Within WC, LaAu2Ge2 (I4/mmm, No. 139) is found to have a computed band gap of 0.0 eV.
MgCd2Bi2 (P-3m1, No. 164) was studied in sX-LDA, where its computed band gap equals 0.0 eV.
Within hybrid DFT (HSE06), Cs2Rb2BeAsP (R3m, No. 160) ((0001) biaxial strain, ε = +0.75%) is found to have a computed band gap of 1.4 eV.
SrSnO3 (Imma) was studied in LC-ωPBE, where its computed band gap equals 9.2 eV. Experiment gives SrSnO3 (Pnma) a band gap of 4.16 eV.
Within HSE06+D3(BJ), ZnAl2SnO6 (P-3m1, No. 164) is found to have a computed band gap of 0.6 eV.
tetragonal double perovskite Sr2GaSbO6 was studied in hybrid DFT (HSE06), where its computed band gap equals 3.2 eV. In experiments on it, the band gap is 3.83 eV (B-site ordered tetragonal double perovskite, powder, 300 K, diffuse reflectance).
Within rev-vdW-DF2, Na2BaSnBr6 (R3, No. 146) is found to have a computed band gap of 3.4 eV.
Within PBEsol+DMFT, CaTiO3 (R-3, No. 148) (keeping the CaZrO3 lattice) is found to have a computed band gap of 4.6 eV. Experiment gives unstrained CaTiO3 (Pnma) a band gap of 3.62 eV.
Within RS-DDH, La2S3 (C2/m, No. 12) is found to have a computed band gap of 3.4 eV. In experiments on La2S3 (phase not stated), the band gap is 2.8 eV.
LaCo (R-3m, No. 166) was studied in DFT (LDA), where its computed band gap equals 0.0 eV.
Within DFT-PBEsol, Mg5S4Te (I-4m2, No. 119) is found to have a computed band gap of 1.6 eV.
Within PBEsol+D3(BJ), HgGa2S2Se2 (C2, No. 5) (2 GPa) is found to have a computed band gap of 1.3 eV.
Within r2SCAN+SOC, Li2MgCdBiSb (Pmm2, No. 25) (+5.4% [001]/[100] shear strain) is found to have a computed band gap of 0.4 eV.
KTaO3 (R-3, No. 148) was studied in DSH, where its computed band gap equals 7.9 eV. Experiment gives KTaO3 (perovskite, Pm-3m) a band gap of 3.5 eV (approximate).
Within HSE06+D3, AlSF (P3m1, No. 156) is found to have a computed band gap of 5.7 eV.
Ti3Ge (Pm-3m, No. 221) was studied in HISS, where its computed band gap equals 0.0 eV.
Within hybrid DFT (HSE06), Ca2AsSb2 (Immm) is found to have a computed band gap of 0.0 eV.
Within DFT-PBEsol, ZrTi5C6 (P-3m1) is found to have a computed band gap of 0.0 eV.
CrIr3 (Pm-3m, No. 221) ((110) biaxial strain, ε = +1.5%) was studied in hybrid DFT (HSE06) (remark: doubtful), where its computed band gap equals 0.0 eV.
Within DFT-PBEsol, Hf2Zr4Ni5Ru (I4mm) is found to have a computed band gap of 0.0 eV.
Li2H4O2BrI (Pmm2, No. 25) (uniaxially strained by +1% along [001], zero transverse strain) was studied in evGW@r2SCAN, where its computed band gap equals 7.2 eV.
C54 RuAl2 was studied in TPSSh, where its computed band gap equals 0.6 eV. Experiment gives it a band gap of 0.3 eV (polycrystal, 95% dense, Arrhenius fit of resistivity above 500 K).
CsLaSe2 (R-3m, No. 166) was studied in hybrid DFT (HSE06), where its computed band gap equals 3.0 eV.
Within DFT (r2SCAN), In2GaAlSbP3 (P1, No. 1) is found to have a computed band gap of 1.1 eV.
BeCdSe2 (Cm, No. 8) ((010) biaxial strain, ε = -2.25%) was studied in PBE0, where its computed band gap equals 3.4 eV.
Ti2TaGe3 (Pmmm, No. 47) was studied in hybrid DFT (HSE06), where its computed band gap equals 0.0 eV.
anti-ReO3 Cu3N (uniaxial [111] strain of +3%) was studied in DFT (r2SCAN), where its computed band gap equals 0.2 eV. In experiments on unstrained Cu3N (anti-ReO3, Pm-3m), the optical gap is 1.92 eV (UV-vis absorption).
Within AM05, Ag2SiS3 (Cc) (-1% uniaxial strain along [010]) is found to have a computed band gap of 1.5 eV.
Zn2SiO4 (I-42d, No. 122) was studied in B1WC, where its computed band gap equals 4.4 eV. In experiments on Zn2SiO4 (willemite, R-3), the band gap is 5.4 eV.
MgPt2Ni (Cmmm, No. 65) (+4.5% [010]/[100] shear strain) was studied in hybrid DFT (HSE06), where its computed band gap equals 0.0 eV.
Within optB86b-vdW, MoN2 (P63/mmc, No. 194) (uniaxially strained by +2.4% along [1-100], zero transverse strain) is found to have a computed band gap of 1.0 eV.
TaWMo2As4 (Pmm2, No. 25) (keeping the TaWMo2P4 lattice) was studied in DFT-PBEsol, where its computed band gap equals 0.0 eV.